Formula	Space group	Case	Theory	Remark	Result	experiment
cubic Li4Cl3Br	Pm-3m	Hg at the Li position (Hg_Li) (next to 6 Cl), 1 in 16	HSE06	-	cell length a 5.303 angstrom; average of the 6 shortest interatomic distances from the doping site 2.888 angstrom; ΔV_atom/V_atom 5.325 %	-
Li2Sb	P-62c	Ge substituting for Sb (11-fold site), 1 in 12	r2SCAN	-	cell length a 7.912 angstrom; unit-cell parameter c 6.518 angstrom; average of the 11 shortest interatomic distances from the doping site 2.832 angstrom; ΔV_atom/V_atom -1.552 %	-
hexagonal TiFeSi	P-62m	vanadium at the Ti position, 1 in 9	PBEsol	-	cell length a 6.329 angstrom; unit-cell parameter c 3.253 angstrom; average of the 11 shortest interatomic distances from the doping site 2.639 angstrom; ΔV_atom/V_atom -0.735 %	-
orthorhombic Rb2Mg3GeP4	C222	Si at the P position (Si_P), 1 in 16	HSE06	-	cell length a 5.991 angstrom; lattice parameter b 14.53 angstrom; unit-cell parameter c 5.999 angstrom; average of the 4 shortest interatomic distances from the doping site 2.688 angstrom; ΔV_atom/V_atom 0.813 %	-
orthorhombic Ba2Bi2O7	Imma	Sr at the Ba position (Sr_Ba) (site 2 of 2), 1 in 8	r2SCAN	-	cell length a 7.995 angstrom; lattice parameter b 10.99 angstrom; unit-cell parameter c 8.151 angstrom; average of the 8 shortest interatomic distances from the doping site 2.751 angstrom; ΔV_atom/V_atom -0.914 %	-
ZrO2	Pca21	-	r2SCAN	-	cell length a 5.288 angstrom; lattice parameter b 5.076 angstrom; unit-cell parameter c 5.099 angstrom	a = 5.26, b = 5.068, c = 5.077 Å (diffraction, on the paper's own axes)
FeCoNi3	Cmcm	-	r2SCAN	-	cell length a 3.565 angstrom; lattice parameter b 17.34 angstrom; unit-cell parameter c 3.499 angstrom; mass density 8.930 g/cc; mean nearest-neighbor separation 2.458 angstrom; minimum distance between any two atoms 2.445 angstrom	-
monoclinic Pb2SSe	Pm	P at the S position (P_S) (site 1 of 3), 1 in 12	r2SCAN	-	cell length a 6.074 angstrom; lattice parameter b 6.075 angstrom; unit-cell parameter c 9.576 angstrom; average of the 6 shortest interatomic distances from the doping site 2.920 angstrom; ΔV_atom/V_atom -0.754 %	-
monoclinic In2Ga3PAs4	Cm	-	r2SCAN	-	cell length a 13.62 angstrom; lattice parameter b 4.087 angstrom; unit-cell parameter c 10.04 angstrom	-
monoclinic SnGe2Si2	C2/m	-	HSE06	-	cell length a 21.07 angstrom; lattice parameter b 4.069 angstrom; unit-cell parameter c 5.741 angstrom; mass density 4.489 g/cc; mean nearest-neighbor separation 2.428 angstrom; conventional unit cell angle β 105.8 degrees	-
triclinic La6Ge3I5	P-1	Cl at the I position (Cl_I) (site 2 of 3), 1 in 10	r2SCAN	-	cell length a 4.453 angstrom; lattice parameter b 10.01 angstrom; unit-cell parameter c 12.16 angstrom; average of the 3 shortest interatomic distances from the doping site 2.955 angstrom; ΔV_atom/V_atom -0.454 %	-
GaO	Immm	-	r2SCAN	-	cell length a 3.289 angstrom; lattice parameter b 3.954 angstrom; unit-cell parameter c 8.229 angstrom	-
trigonal Hf3Zr3RhSb2	P31m	Sc at the Hf position (Sc_Hf), 1 in 9	r2SCAN	-	cell length a 7.814 angstrom; unit-cell parameter c 3.643 angstrom; average of the 2 shortest interatomic distances from the doping site 2.664 angstrom; ΔV_atom/V_atom 0.124 %	-
hexagonal Cr4InGeC2	P-6m2	Al at the Ge position (Al_Ge), 1 in 4	r2SCAN	-	cell length a 2.998 angstrom	-
tetragonal TaNbW2	P4/mmm	Hf at the Ta position (Hf_Ta), 1 in 8	r2SCAN	-	cell length a 3.230 angstrom; unit-cell parameter c 6.473 angstrom; average of the 8 shortest interatomic distances from the doping site 2.833 angstrom; ΔV_atom/V_atom 0.489 %	-
tetragonal SrCu2O2	I4_1/amd	Fe at the Cu position (Fe_Cu), 1 in 12	r2SCAN	-	cell length a 5.481 angstrom; unit-cell parameter c 9.783 angstrom; average of the 2 shortest interatomic distances from the doping site 1.829 angstrom; ΔV_atom/V_atom 0.680 %	-
tetragonal BaPd4SnP2	P4/mmm	-	r2SCAN	-	cell length a 4.080 angstrom; unit-cell parameter c 9.842 angstrom	-
rhombohedral In2Ga3Al2P7	R3m	-	r2SCAN	-	cell length a 3.949 angstrom; unit-cell parameter c 67.96 angstrom	-
tetragonal Pt5NiP	P4/mmm	-	PBEsol	not the ground state; doubtful	cell length a 3.846 angstrom; unit-cell parameter c 6.856 angstrom	-
orthorhombic Ca2Zn3Ga4Sn	C222	-	r2SCAN	-	cell length a 5.953 angstrom; lattice parameter b 5.977 angstrom; unit-cell parameter c 11.21 angstrom	-
stannite Cu2ZnSiTe4	I-42m	C substituting for Si, 1 in 5	r2SCAN	-	cell length a 5.945 angstrom; unit-cell parameter c 11.76 angstrom; average of the 4 shortest interatomic distances from the doping site 2.276 angstrom; ΔV_atom/V_atom -2.216 %	-
tetragonal magnesium boronitride	P4/mmm	Ni at the B position (Ni_B), 1 in 4	r2SCAN	-	cell length a 3.083 angstrom; unit-cell parameter c 7.947 angstrom; average of the 2 shortest interatomic distances from the doping site 1.719 angstrom; ΔV_atom/V_atom 1.234 %	-
Mo3S3I	R-3	Te substituting for I, 1 in 4	r2SCAN	-	cell length a 9.672 angstrom; unit-cell parameter c 10.56 angstrom; average of the 3 shortest interatomic distances from the doping site 2.739 angstrom; ΔV_atom/V_atom -1.175 %	-
RuO2	P42/mnm	N substituting for O, 1 in 16	r2SCAN	-	cell length a 4.520 angstrom; unit-cell parameter c 3.072 angstrom; average of the 3 shortest interatomic distances from the doping site 1.891 angstrom; ΔV_atom/V_atom 0.345 %	-